First-principles data

When Rb2NiF4 (space group I4/mmm) is calculated with DD-RSH-CAM, the computed widest gap near the Fermi level is 10.43 eV, the computed gap between filled and empty levels is 10.43 eV and the largest spin moment on one atom is 1.877 μB.

We ran hybrid DFT (HSE06) on neutral Al on the Mg site (site 3 of 3) in monoclinic magnesium gallium aluminum nitride (Mg3GaAlN4) (space group Cc, monoclinic) (36-atom supercell) and found that its computed widest gap near the Fermi level is 2.947 eV and its computed gap between filled and empty levels is 0.000 eV.

When triclinic Ag8Zn4Sn4S4Te11I (space group P1, triclinic) is calculated with DFT (r2SCAN), the computed widest gap near the Fermi level is 0.232 eV and the computed gap between filled and empty levels is 0.000 eV.

When ICl (space group Cmcm) is calculated with optPBE-vdW, the computed widest gap near the Fermi level is 1.312 eV and the computed gap between filled and empty levels is 1.312 eV.

We ran GW (G0W0 from PBEsol) on a neutral Te-site vacancy (3-fold site) in monoclinic BiTeO4 (space group Cc, monoclinic) (24-atom supercell) (remark: doubtful) and found that its computed widest gap near the Fermi level is 1.248 eV.

When an As dopant on a Mo site in trigonal zirconium molybdenum oxide (ZrMo2O8) (space group P-3m1, trigonal) (25% As doping) is calculated with HSE06+D3(BJ), the computed widest gap near the Fermi level is 2.893 eV, the computed gap between filled and empty levels is 1.344 eV, the net spin moment of the cell is 1 μB and the largest spin moment on one atom is 0.689 μB.

When undoped ZnS (4H, P63mc) is measured, the band gap is 3.85 eV. When a Sn dopant on a Zn site (site 1 of 2) in 4H-ZnS (space group P6_3mc, hexagonal) (25% Sn doping) is calculated with hybrid DFT (HSE06), the computed widest gap near the Fermi level is 1.163 eV and the computed gap between filled and empty levels is 1.163 eV.

When a W dopant on a Nb site in orthorhombic KNbO3 (site fraction 1/6) is calculated with DFT (PBEsol), the computed widest gap near the Fermi level is 1.539 eV and the computed gap between filled and empty levels is 0.000 eV.

We ran hybrid DFT (HSE06) on orthorhombic cesium lithium hafnium selenide (Cs2Li2HfSe4) (space group C222, orthorhombic) and found that its computed widest gap near the Fermi level is 3.515 eV and its computed gap between filled and empty levels is 3.515 eV.

We ran hybrid DFT (HSE06) on a Cl dopant on a F site (3-fold site) in beta-BaZrF6 (site fraction 1/24) and found that its computed widest gap near the Fermi level is 6.915 eV and its computed gap between filled and empty levels is 6.915 eV.

When triclinic calcium molybdenum nitride (Ca2MoN3) (space group P-1, triclinic) is calculated with HSE12s, the computed widest gap near the Fermi level is 1.898 eV and the computed gap between filled and empty levels is 1.898 eV.

When orthorhombic strontium calcium aluminum oxide (SrCaAl4O8) (space group Imm2, orthorhombic) is calculated with hybrid DFT (HSE06), the computed widest gap near the Fermi level is 6.051 eV and the computed gap between filled and empty levels is 6.051 eV.

We ran DFT (LDA) on NbTeBr3 (space group P2/c) and found that its computed widest gap near the Fermi level is 0.465 eV and its computed gap between filled and empty levels is 0.465 eV.

In experiments on AgAlS2 (I-42d), the band gap is 3.19 eV (single crystal, 300 K, thermoreflectance). We ran DD-r2SCANH on trigonal silver aluminum sulfide (AgAlS2) (space group P3m1, trigonal) and found that its computed widest gap near the Fermi level is 3.292 eV and its computed gap between filled and empty levels is 3.292 eV.

We ran ωB97X on orthorhombic indium aluminum nitride (InAl3N4) (space group Cmmm, orthorhombic) and found that its computed widest gap near the Fermi level is 9.303 eV and its computed gap between filled and empty levels is 9.303 eV.

When a N dopant on an O site in monoclinic SrHOBr (space group C2/m, monoclinic) (site fraction 1/8) is calculated with GW (G0W0 from r2SCAN) (remark: doubtful), the computed widest gap near the Fermi level is 3.792 eV.

We ran hybrid DFT (HSE06) on trigonal sodium tin fluoride (Na2SnF6) (space group P-31m, trigonal) and found that its computed widest gap near the Fermi level is 7.741 eV and its computed gap between filled and empty levels is 7.741 eV.

When a neutral S-site vacancy in triclinic ZnIn2SSe3 (space group P1, triclinic) (35-atom supercell) is calculated with DD-r2SCANH, the computed widest gap near the Fermi level is 2.617 eV and the computed gap between filled and empty levels is 2.617 eV.

When a Cd dopant on a Sc site in rhombohedral rubidium scandium silver fluoride (Rb2ScAgF6) (space group R-3, rhombohedral) (site fraction 1/4) is calculated with hybrid DFT (HSE06), the computed widest gap near the Fermi level is 4.041 eV, the computed gap between filled and empty levels is 0.000 eV, the net spin moment of the cell is 1 μB and the largest spin moment on one atom is 0.219 μB.

We ran DD-PBE0 on an In dopant on a Sn site in tetragonal magnesium gallium tin nitride (MgGa2SnN4) (space group I-42m, tetragonal) (site fraction 1/4) (remark: doubtful) and found that its computed widest gap near the Fermi level is 1.423 eV and its net spin moment of the cell is 1 μB.

In the lab, ZnO2 (Pa-3) shows a band gap of 4.5 eV (nanostructure, optical measurement). When a Sc dopant on a Zn site in cubic zinc oxide (ZnO2) (space group Pa-3, cubic) (site fraction 1/16) is calculated with hybrid DFT (HSE06), the computed widest gap near the Fermi level is 3.188 eV, the computed gap between filled and empty levels is 0.388 eV, the net spin moment of the cell is 1 μB and the largest spin moment on one atom is 0.235 μB.

Experimentally, CdS (P63mc) has a band gap of 2.42 eV (bulk). We ran HLE16 on rock-salt CdS (space group Fm-3m, cubic) and found that its computed widest gap near the Fermi level is 1.366 eV and its computed gap between filled and empty levels is 1.366 eV.

When a Ti dopant on a Sc site (site 2 of 2) in orthorhombic scandium aluminum nitride (Sc3AlN4) (space group Pmmm, orthorhombic) (site fraction 1/12) is calculated with TM, the computed widest gap near the Fermi level is 0.241 eV and the computed gap between filled and empty levels is 0.000 eV.

We ran DD-PBE0 on a S dopant on an O site in monoclinic lithium gold oxide (Li5AuO4) (space group C2/m, monoclinic) (site fraction 1/16) and found that its computed widest gap near the Fermi level is 4.553 eV and its computed gap between filled and empty levels is 4.553 eV.